Calculated properties

SOGGA gives CuCdInS3 (space group Cm) a formation enthalpy of -0.50 eV per atom. r2SCAN gives double perovskite Ba2ScNbO6 (space group Fm-3m) a formation enthalpy of -3.43 eV per atom. PBEsol gives Ti2CuPtGa2 (space group P-6m2) a formation enthalpy of -0.60 eV per atom. PET-OMat-S (machine-learned potential) predicts that V2AlC (space group R3m) has a formation enthalpy of -0.54 eV per atom. When V2AlC (P63/mmc) is measured, the formation enthalpy is -188.3 kJ/mol (298 K, from measured equilibrium temperature). HSE06 gives TaB3 (space group C2/m) a formation enthalpy of -0.48 eV per atom. PET-OMat-S (machine-learned potential) predicts that AgCuGa (space group Cc) has a formation enthalpy of -0.01 eV per atom. MACE-MPA-0 (machine-learned potential) gives Cr3MoRu2 (space group R-3m) a formation enthalpy of 0.16 eV per atom. r2SCAN predicts that MgHgS2 (space group Pmn21) has a formation enthalpy of -0.94 eV per atom. vdW-DF2 gives TaW4Ru (space group Cmm2) a formation enthalpy of 0.01 eV per atom. PBEsol gives VRuIrGa (space group F-43m) a formation enthalpy of -0.42 eV per atom. PBEsol predicts that ordered Al0.75Ga0.25P0.5As0.5 (space group Pmm2) has a formation enthalpy of -0.46 eV per atom. SOGGA11 gives CuAlF6 (space group R-3) a formation enthalpy of -2.13 eV per atom. r2SCAN gives ordered Rb0.5Cs0.5IS3 (space group Pm) a formation enthalpy of -0.13 eV per atom. LDA predicts that RuPt (space group P-6m2) has a formation enthalpy of 0.12 eV per atom. SCAN predicts that HfIrSn (space group F-43m) has a formation enthalpy of -0.90 eV per atom. r2SCAN gives Sc5SbBi4 (space group Immm) a formation enthalpy of -0.91 eV per atom. PET-OMat-S (machine-learned potential) gives ZrRuAl2 (space group Cmcm) a formation enthalpy of -0.55 eV per atom. SevenNet-l3i5+D3(BJ) (machine-learned potential) gives GeInSbSe (space group P3m1) a formation enthalpy of -0.16 eV per atom. PBEsol gives Mg2SnZn2Te5 (space group Imm2) a formation enthalpy of -0.44 eV per atom. vdW-DF-cx gives CaCo2SiGe (space group I4mm) a formation enthalpy of -0.59 eV per atom. SevenNet-l3i5 (machine-learned potential) gives YAuInAl4 (space group P4/mmm) a formation enthalpy of -0.32 eV per atom. SevenNet-l3i5 (machine-learned potential) predicts that ordered Mg0.5Zn0.5Se (space group R-3m) has a formation enthalpy of -0.80 eV per atom. PBEsol gives TiNH (space group F-43m) a formation enthalpy of -0.97 eV per atom. HSE06 predicts that TaRu7 (space group P-6m2) has a formation enthalpy of 0.03 eV per atom. r2SCAN+D3(BJ)-ATM gives WTi3C4 (space group P-6m2) a formation enthalpy of -0.24 eV per atom. PET-OMat-S (machine-learned potential) gives In2AlGaN3As (space group Cm) a formation enthalpy of -0.19 eV per atom. optB88-vdW gives TaAu (space group Pmmn) (remark: doubtful: it includes the strain energy of another functional's geometry) a formation enthalpy of -0.06 eV per atom. HSE06 gives NbZr5N6 (space group P4/mmm) a formation enthalpy of -1.71 eV per atom. AM05 gives GeTa2C2Sn (space group I-4m2) a formation enthalpy of 0.74 eV per atom. SevenNet-0 (machine-learned potential) predicts that Lu2Sn (space group P63/mmc) has a formation enthalpy of -0.53 eV per atom. vdW-DF-cx predicts that Si3GeO8 (space group Pmmm) has a formation enthalpy of -2.65 eV per atom. HSE06 predicts that Rb2CsIrO6 (space group Fm-3m) has a formation enthalpy of -0.70 eV per atom.